Computed values

Task: estimate the PBE+D3(BJ) result for CdGeAs4P2 (P-6m2).
Answer: computed band gap 0.00 eV

Q: What does PBE+U give for NaSrNiO$_3$ (Cmce)?
A: The cell length a is 5.580 Å, the lattice parameter b is 10.91 Å and the cell parameter along the c axis is 11.84 Å.

Q: What does WC give for Co$_3$Al$_4$ (Cm)?
A: The average DOS within approximately ±0.2 eV of the Fermi level is 0.626 states/eV per atom.

Q: What does GGA-PBEsol give for CuZn$_3$Sn$_2$ (Pmm2) (+1.5% biaxial strain in the (100) plane, other dimensions held)?
A: The average nearest-neighbor distance is 2.601 Å, the minimum first-shell distance around Cu is 2.445 Å and the first-shell Cu bond distance (max.) is 2.903 Å.

Task: estimate the r²SCAN result for Si$_2$CGe (P3m1) (-2.4% uniaxial strain along [0001]).
Answer: atomic volume 15.0 A^3/atom

Task: estimate the r²SCAN result for vysotskite (palladium monosulfide) (P4$_2$/m).
Answer: atomic volume 17.4 A^3/atom
Experimentally, it has a volume of 17.08 Å³/atom (diffraction).

Q: What does r2SCAN+rVV10 give for As3Ga3N4Sb2 (P3m1) (at 1 GPa)?
A: The average DOS within approximately ±0.4 eV of the Fermi level is 0.314 states/eV per atom.

Task: estimate the GGA-PBEsol result for Sn$_4$SiGe$_3$ (Cm) (-1.5% biaxial strain in the (001) plane).
Answer: atomic volume 27.5 A^3/atom